Simulation summary

With the learned potential PET-MAD, at its own relaxed structure and not DFT's, we obtain for LaAg2Zn2 (space group I4/mmm) a volume in a learned potential, at its own relaxed structure of 20.37 Å³ per atom, a formation energy in a learned potential, at its own relaxed structures of -0.291 eV per atom and an energy above rivals in a learned potential, at its own relaxed structures of 17 meV per atom.
Calculations on PdRhSe2Br2 (space group C2/m, no. 12) with the learned potential PET-MAD, at its own relaxed structure and not DFT's yield a volume in a learned potential, at its own relaxed structure of 25.71 Å³ per atom, a formation energy in a learned potential, at its own relaxed structures of -0.495 eV per atom and an energy above rivals in a learned potential, at its own relaxed structures of 15 meV per atom.
With the learned potential PET-MAD, at its own relaxed structure and not DFT's, we obtain for Hf2PtBe3 (space group P6_3/mmc, no. 194) a volume in a learned potential, at its own relaxed structure of 13.70 Å³ per atom, a formation energy in a learned potential, at its own relaxed structures of -0.515 eV per atom and an energy above rivals in a learned potential, at its own relaxed structures of 72 meV per atom.
With the learned potential PET-OMATPES, at its own relaxed structure and not DFT's, we obtain for Fe2PO4Cl (space group I4_1/amd, no. 141) a volume in a learned potential, at its own relaxed structure of 13.01 Å³ per atom, a formation energy in a learned potential, at its own relaxed structures of -1.707 eV per atom and an energy above rivals in a learned potential, at its own relaxed structures of 106 meV per atom. Measurements on Fe2PO4Cl (C2/c) find a volume of 13.54 Å³/atom (diffraction).
Calculations on Ba4CoO5 (space group P4/nmm) with the learned potential PET-OMATPES, at its own relaxed structure and not DFT's yield a volume in a learned potential, at its own relaxed structure of 18.76 Å³ per atom, a formation energy in a learned potential, at its own relaxed structures of -2.488 eV per atom and an energy above rivals in a learned potential, at its own relaxed structures of 36 meV per atom.
With the learned potential PET-MAD, at its own relaxed structure and not DFT's, we obtain for LaCu2RuO6 (space group C2/m, no. 12) a volume in a learned potential, at its own relaxed structure of 12.73 Å³ per atom, a formation energy in a learned potential, at its own relaxed structures of -1.461 eV per atom and an energy above rivals in a learned potential, at its own relaxed structures of 182 meV per atom.
Calculations on BiBO3 (space group R-3) with the learned potential PET-MAD, at its own relaxed structure and not DFT's yield a volume in a learned potential, at its own relaxed structure of 12.61 Å³ per atom, a formation energy in a learned potential, at its own relaxed structures of -1.855 eV per atom and an energy above rivals in a learned potential, at its own relaxed structures of 141 meV per atom. As measured, BiBO3 (P21/c) has a volume of 13.07 Å³/atom (diffraction).
With the learned potential PET-MAD, at its own relaxed structure and not DFT's, we obtain for SrOs2O7 (space group I4/mmm, no. 139) a volume in a learned potential, at its own relaxed structure of 12.16 Å³ per atom, a formation energy in a learned potential, at its own relaxed structures of -1.456 eV per atom and an energy above rivals in a learned potential, at its own relaxed structures of 123 meV per atom.
Calculations on RhIn5 (space group Fmmm, no. 69) with the learned potential PET-MAD, at its own relaxed structure and not DFT's yield a volume in a learned potential, at its own relaxed structure of 24.10 Å³ per atom, a formation energy in a learned potential, at its own relaxed structures of -0.175 eV per atom and an energy above rivals in a learned potential, at its own relaxed structures of 97 meV per atom.
With the learned potential PET-MAD, at its own relaxed structure and not DFT's, we obtain for InSb2Se3 (space group P-3m1) a volume in a learned potential, at its own relaxed structure of 30.35 Å³ per atom, a formation energy in a learned potential, at its own relaxed structures of -0.375 eV per atom and an energy above rivals in a learned potential, at its own relaxed structures of 32 meV per atom.
Calculations on Rh2Pt7Pb (space group I4/mmm, no. 139) with the learned potential PET-MAD, at its own relaxed structure and not DFT's yield a volume in a learned potential, at its own relaxed structure of 15.83 Å³ per atom, a formation energy in a learned potential, at its own relaxed structures of -0.046 eV per atom and an energy above rivals in a learned potential, at its own relaxed structures of 58 meV per atom.
With the learned potential PET-OMATPES, at its own relaxed structure and not DFT's, we obtain for TlLa2NiO5 (space group P4/mbm, no. 127) a volume in a learned potential, at its own relaxed structure of 15.01 Å³ per atom, a formation energy in a learned potential, at its own relaxed structures of -2.411 eV per atom and an energy above rivals in a learned potential, at its own relaxed structures of 115 meV per atom.